Simulation summary

1. TaNbCo3Cu [R3m], +3% biaxial strain parallel to (0001): HSE12s volume 13 Å³/atom
2. MgZn2O3 [I4/mmm], +2.25% biaxial strain parallel to (001): LAK volume 10 Å³/atom
3. CaBi2ZrO6 [R3], under an applied pressure of 6 GPa: GGA-PBEsol volume 14 Å³/atom
4. Na2AsPS4 [P1], +1% [001] uniaxial strain: GGA-PBEsol volume 23 Å³/atom
5. Zr2PdCu [P4/mmm]: AM05 volume 17 Å³/atom
6. Ru2CoAl3 [P-3m1]: rSCAN volume 13 Å³/atom
7. TiMo2Ga [P4/mmm]: PET-OMat-S (machine-learned potential) volume 16 Å³/atom
8. Bi4Sb2S3 [P-3m1]: r2SCAN+rVV10 volume 28 Å³/atom
9. In5AlAs6 [P-4m2]: PET-OMat-S (machine-learned potential) volume 29 Å³/atom
10. HfPtS2 [R-3m]: PET-OMat-S (machine-learned potential) volume 20 Å³/atom
11. ordered CdS0.8Se0.2 [R3m], under an applied pressure of 8 GPa: PET-OMat-S (machine-learned potential) volume 24 Å³/atom
12. Bi2Sb2S3 [R-3m]: rVV10 volume 28 Å³/atom
13. Mo3B2 [P4/mbm]: r²SCAN volume 11 Å³/atom
14. zincblende silicon carbide, +3% biaxial strain parallel to (111): GFN1-xTB (tight binding) volume 12 Å³/atom [observed: unstrained SiC (F-43m): volume 10.35 Å³/atom (diffraction)]
15. Ga2BAs3 [I-4m2], +1.5% biaxial strain parallel to (001): GGA-PBEsol volume 20 Å³/atom
16. Ba3SrGa4Si4 [P-6m2], -1.5% uniaxial strain along [0001]: GGA-PBEsol volume 25 Å³/atom